Computed values

r²SCAN+D3(BJ) predicts that AlB3N3As [P3m1] (at 1 GPa) has a unit-cell parameter a of 2.661 angstrom, a lattice parameter c of 14.07 angstrom, a volumetric mass density of 3.394 g/cm³, a mean nearest-neighbour (NN) spacing of 1.753 angstrom, a minimum first-shell coordination distance d_min of As of 2.174 angstrom and a maximum first-shell bond length around arsenic of 2.174 angstrom. WC gives AlB2 [P6/mmm] (remark: without LO-TO splitting) a maximum zone-center phonon frequency (no LO-TO splitting) of 1002 1/cm. Experiment gives it a highest zone-centre phonon of 980 cm⁻¹ (hexagonal AlB2-type, Raman scattering). GGA-PBEsol predicts that a sheet of Nb2SSe3 has a workfunction of 5.7 eV. GGA-PBE predicts that Nb5C2N3 [Immm] has a unit-cell parameter a of 3.140 angstrom, a lattice constant b of 4.426 angstrom, a lattice parameter c of 15.83 angstrom, a volumetric mass density of 8.008 g/cm³, a mean nearest-neighbour (NN) spacing of 2.198 angstrom and a minimum first-shell coordination distance d_min of N of 2.213 angstrom.